Computed values

Compound; Space group; Case; lab value; Method; Remark; Result
wurtzite CdS; P63mc; started as wurtzite; -; Stillinger-Weber (force field); -; total energy with respect to the P63mc structure -0.01 meV atom⁻¹
La4N2O3; P-6m2; at 1.5 GPa; -; GGA-PBE; -; volumetric change -1.366 %
WO3; Pm-3m; -; WO3 (P21/c): smallest direct gap 3.5 eV (direct optical gap, photoelectrochemical); HSEsol; -; calculated lowest direct band-gap energy E_dir 2.795 eV
orthorhombic ZnPt3O6; Cmmm, orthorhombic; uniaxially strained by +0.5% along [100]; -; r2SCAN meta-GGA; -; "longest O bond length in the first coordination shell 2.176 Å; mean transverse normal strain -0.147 %"
wurtzite ZnS; -; -; shear modulus 33.3 GPa (single crystal), Young's modulus 87.3 GPa (single crystal), C11 124 GPa (wurtzite (2H), single crystal, 298 K), C12 60 GPa (wurtzite (2H), single crystal, 298 K), C13 50.9 GPa; GGA-PBEsol; -; "modulus of rigidity (Hill average) 33.69 GPa; Hill-averaged Young's modulus 88.37 GPa; C11 125.3 GPa; C12 59.36 GPa; C13 46.24 GPa"
orthorhombic FeCs2S2; Ibam, orthorhombic; -; -; PET-OMat-S (machine-learned potential); without LO-TO splitting; highest-frequency Γ mode without LO–TO splitting 297 cm⁻¹
rhombohedral V2Ni2BaO8; R-3, rhombohedral; -; -; GGA-PBEsol; -; CBM effective mass 4.44 m_0
orthorhombic Al2In2Eu; Imm2, orthorhombic; -; -; PET-OMat-S (machine-learned potential); without LO-TO splitting; highest-frequency Γ mode without LO–TO splitting 311 cm⁻¹
orthorhombic SnSi3; Fmm2, orthorhombic; uniaxially strained by +2% along [001]; -; DFT-LDA; -; "energy relative to the unstrained structure 2.684 meV atom⁻¹; σ_uniaxial (tensile > 0) 1.826 GPa"
zinc-blende SiGe; F-43m; at 2 GPa; Si0.5Ge0.5 (diamond-type random alloy, Fd-3m): highest zone-centre phonon 490 cm⁻¹ (film, 300 K, Raman scattering); GFN1-xTB (tight binding); without LO-TO splitting; highest-frequency Γ mode without LO–TO splitting 348 cm⁻¹
Co2NiCu2Al5; P4mm; +0.75% biaxial strain in the (001) plane; -; SevenNet-l3i5 (machine-learned potential); -; "energy relative to the unstrained structure 0.392 meV atom⁻¹; mean in-plane stress (negative in compression) 0.657 GPa"
delafossite AlCuO2; R-3m, rhombohedral; (0001) in-plane biaxial strain of -0.8%; -; GGA-PBEsol; -; CBM effective mass 0.68 m_0
SnSi4C5; P3m1; +1.5% biaxial strain in the (0001) plane; -; SevenNet-l3i5 (machine-learned potential); -; "energy relative to the unstrained structure 7.615 meV atom⁻¹; mean in-plane stress (negative in compression) 6.850 GPa"
orthorhombic FeAgF4; Cmmm, orthorhombic; uniaxially strained by -0.5% along [100]; -; GGA-PBEsol; -; "max. atomic spin moment ms 3.962 μ_B; energy relative to the unstrained structure 0.205 meV atom⁻¹; σ_uniaxial (tensile > 0) -0.545 GPa"
wurtzite GaN; -; (11-20) in-plane biaxial strain of +0.8%; unstrained GaN (P63mc): highest zone-centre phonon 692 cm⁻¹ (300 K, inelastic x-ray scattering); GGA-PBEsol; without LO-TO splitting; highest-frequency Γ mode without LO–TO splitting 666 cm⁻¹
Bi2Pd; I4/mmm; -; volume 24.46 Å³/atom (diffraction); DFT-LDA; -; V/N 23.6 Å3/atom